Simulation summary

We ran DFT-PBEsol on Al2Se2Te2Zn (C2) and found that its Voigt–Reuss–Hill shear modulus is 22.36 GPa and its Hill Young's modulus E_H is 56.12 GPa.
When the BiGaMg4(11-20) surface (R-3m) (slab thickness = 9.3 Å) is calculated with DFT-PBEsol, the surface energy σ is 0.63 J m-2.
We ran RPBE on the S4SnTi(110) surface (Imma) (slab thickness = 10.0 Å) and found that its ionisation energy is 6.12 eV.
We ran DFT-PBEsol on the Ag3PS4(100) surface (Pmn2_1) (slab thickness = 7.5 Å) and found that its calculated minimum direct band gap is 2.116 eV. Measurements on bulk Ag3PS4 (Pmn21) find a band gap of 2.43 eV (powder, diffuse reflectance).